{"compound": "LaAu3In4", "space_group": "P4/mmm", "system": "(111) surface plane", "method": "DFT-r2SCAN", "surface energy [J/m2]": 0.78}
{"compound": "silver orthothiophosphate", "space_group": "Pmn2_1", "method": "DFT-r2SCAN", "static dielectric constant": 9.2}
{"compound": "ZnZrN2", "space_group": "R-3m", "method": "DFT-r2SCAN", "density [g/cm³]": 6.77, "energy above competing phases [meV/atom]": 106, "cohesive energy [eV/atom]": 5.20}
{"compound": "LaNb7O12", "space_group": "P2_1/c", "method": "DFT-r2SCAN", "bulk modulus [GPa]": 181}
{"compound": "SrFeC", "space_group": "P4/nmm", "system": "(001) surface plane", "method": "r²SCAN+rVV10", "surface energy [J/m2]": 0.67}
{"compound": "half-Heusler ScPdSb", "system": "(100) surface plane", "method": "DFT-r2SCAN", "work function [eV]": 3.67}
{"compound": "CoRh2", "space_group": "Cm", "method": "DFT-r2SCAN", "magnetic moment [μB/atom]": 1.10}
{"compound": "LaPdBi", "space_group": "F-43m", "experiment": "band gap = 0.05 eV (polycrystal, thermal activation of resistivity above room temperature)", "method": "r²SCAN+rVV10", "calculated band gap [eV]": 0.35}
{"compound": "GaV3O8", "space_group": "Cm", "method": "DFT-HSE06", "calculated band gap [eV]": 2.19}
{"compound": "CaPdBi", "space_group": "Pnma", "method": "DFT-r2SCAN", "magnetic moment [μB/atom]": 0.00}
{"compound": "V2Mn4Al3", "space_group": "P-3m1", "system": "(10-13) surface plane", "method": "DFT-r2SCAN", "surface energy [J/m2]": 1.87}
{"compound": "PbNiF6", "space_group": "R-3", "method": "DFT-r2SCAN", "formation energy [eV/atom]": -2.16}
{"compound": "perovskite TbVO3", "space_group": "Pnma", "method": "r²SCAN+U", "density [g/cm³]": 7.55, "energy above competing phases [meV/atom]": -66}
{"compound": "Ti4Sn", "space_group": "Imma", "system": "(011) surface plane", "method": "DFT-r2SCAN", "work function [eV]": 4.07}
{"compound": "TlUO3", "space_group": "Pm-3m", "system": "(310) surface", "method": "DFT-r2SCAN", "surface energy [J/m2]": 0.87}
{"compound": "Sc4AsS3", "space_group": "R-3m", "method": "DFT-r2SCAN", "magnetic moment [μB/atom]": 0.00}
{"compound": "LiLa2RuO6", "space_group": "P2_1/c", "method": "DFT-HSE06", "calculated least direct gap [eV]": 2.64}
{"compound": "K2Al2Sb2O7", "space_group": "P-3m1", "method": "DFT-r2SCAN", "shear modulus [GPa]": 27, "Young's modulus [GPa]": 69}
{"compound": "AgCdInS3", "space_group": "Cm", "method": "DFT-HSE06", "calculated least direct gap [eV]": 1.26}
{"compound": "BaLa2O4", "space_group": "Fd-3m", "method": "DFT-HSE06", "calculated band gap [eV]": 4.86}
{"compound": "Sr7Hf(BO3)6", "space_group": "R-3", "method": "DFT-HSE06", "calculated band gap [eV]": 6.13}
{"compound": "Ti2ON", "space_group": "P4/mmm", "method": "DFT-r2SCAN", "formation energy [eV/atom]": -2.23}
{"compound": "geikielite (magnesium titanium trioxide)", "experiment": "band gap = 3.7 eV (geikielite)", "method": "an optimally tuned hybrid", "calculated band gap [eV]": 5.99}
{"compound": "SrMg5Bi4", "space_group": "P-3m1", "method": "r²SCAN+rVV10", "bulk modulus [GPa]": 40}